Calculated properties

triclinic Au$_{2}$AlAsS$_{4}$ (space group P1) by DFT-r2SCAN (remark: doubtful: it relaxed to a cell whose proportions differ from the given one's by over 8%) => Debye temperature from elastic wave velocities 153.9 K
triclinic Li$_{2}$InAlSeS$_{3}$ (space group P1), under biaxial strain of +0.8% in the (001) plane by M08-HX => calculated smallest direct gap 5.942 eV
orthorhombic CdSnPAs (space group I2$_{1}$2$_{1}$2$_{1}$), under biaxial strain of +2% in the (100) plane by N12 => volume per atom 26.8 Å³/atom
FeCdSn2SbAs3 (space group Cm) by DFT-HSE06 (remark: not the ground state) => electronic density of states near the Fermi level (within about 0.2 eV) 0.025 states/eV per atom, spin polarisation in the vicinity of the Fermi level 45.41 %, maximum local spin moment 3.451 Bohr magnetons
triclinic Ag$_{2}$TaAsO$_{6}$ (space group P$\bar{1}$) by DFT-r2SCAN => volume per atom 14.4 Å³/atom
Cd4SnGeO8 (space group C2/m), +1.5% biaxial strain in the (010) plane by DFT-HSE06 => calculated smallest direct gap 1.873 eV, strain energy 4.032 meV/atom, mean in-plane normal stress in the tension-positive convention 3.240 GPa
tetragonal TiMg (space group P4/nmm) by revTPSS => volume per atom 19.2 Å³/atom
tetragonal Ti$_{2}$CuNi$_{3}$Al$_{2}$ (space group P$\bar{4}$m2) by DFT-PBEsol => enthalpy of formation -0.57 eV atom⁻¹
Ti2ZnPb (space group P4/mmm) by DFT-r2SCAN => minimum optical phonon frequency ω$_{min}$ at the Γ point (imaginary modes negative) 124.6 cm-1
hexagonal Ti$_{2}$Cu$_{2}$InGa (space group P$\bar{6}$m2) by PET-OMAD-S (machine-learned potential) (remark: without LO-TO splitting) => highest phonon wavenumber at q = 0 (without LO–TO splitting) 257 cm-1
orthorhombic Ba$_{5}$Sb$_{4}$ (space group Cmce) by PET-OMAD-S (machine-learned potential) => volume per atom 39.6 Å³/atom
CsHSe (space group Pm) by RPA@r2SCAN (remark: doubtful: it includes the strain energy of another functional's geometry) => enthalpy of formation -0.85 eV atom⁻¹ [measured: CsHSe (Pm-3m): formation enthalpy -36.7 kcal/mol (298 K)]
InAlSb2 (space group P-4m2), +1.6% biaxial strain in the (001) plane by PET-MAD-S 1.6+D3(BJ) (machine-learned potential) (remark: without LO-TO splitting) => highest phonon wavenumber at q = 0 (without LO–TO splitting) 316 cm-1
tetragonal VNi$_{2}$Ag (space group P4/mmm) by DFT-r2SCAN (remark: without LO-TO splitting) => highest phonon wavenumber at q = 0 (without LO–TO splitting) 290 cm-1
orthorhombic Cu$_{2}$PtAl$_{3}$ (space group Cmmm) by DFT-HSE06 => volume per atom 13.8 Å³/atom
tetragonal Mg$_{3}$Pt$_{2}$Au (space group P4/mmm) by AM05 (remark: without LO-TO splitting) => highest phonon wavenumber at q = 0 (without LO–TO splitting) 319 cm-1
orthorhombic Ti$_{4}$PtZn (space group Cmmm) by PET-OMAD-S (machine-learned potential) (remark: without LO-TO splitting) => highest phonon wavenumber at q = 0 (without LO–TO splitting) 316 cm-1
orthorhombic ordered Hf$_{0.5}$Ti$_{0.5}$O$_{2}$ (space group Pmc2$_{1}$) by DFT-r2SCAN => unit-cell parameter a 3.860 Å, b-axis length 9.329 Å, c 6.132 Å, density 4.367 g cm⁻³, average nearest-neighbor distance ⟨d$_{NN}$⟩ 1.894 Å [measured: Hf0.5Ti0.5O2 (Pbcn): density 7.21 g/cm³]
rhombohedral Ti$_{2}$W$_{3}$ (space group R$\bar{3}$m), biaxially strained by +3% in the (0001) plane, cell otherwise fixed by DFT-HSE06 => calculated energy band gap 0.00 eV
monoclinic Cu$_{2}$CdSiSe$_{2}$Te$_{2}$ (space group C2) by rev-vdW-DF2 (remark: doubtful: it includes the strain energy of another functional's geometry) => enthalpy of formation -0.21 eV atom⁻¹
rhombohedral GaAlNP (space group R3m), under an applied pressure of 2 GPa by DFT-PBEsol => minimum optical phonon frequency ω$_{min}$ at the Γ point (imaginary modes negative) 114.0 cm-1
cubic ordered Hf$_{0.5}$Ti$_{0.5}$Ru (space group Fm$\bar{3}$m), biaxially strained by +2.4% in the (001) plane, cell otherwise fixed by DFT-HSE06 => calculated energy band gap 0.00 eV
rhombohedral lanthanum gallium oxide, under biaxial strain of +1.2% in the (0001) plane by WC => volume per atom 12.0 Å³/atom [measured: unstrained LaGaO3 (R-3c): volume 11.91 Å³/atom (diffraction)]
tetragonal Ba$_{4}$LiZn (space group P4/mmm) by PET-OMat-S (machine-learned potential) (remark: without LO-TO splitting) => highest phonon wavenumber at q = 0 (without LO–TO splitting) 212 cm-1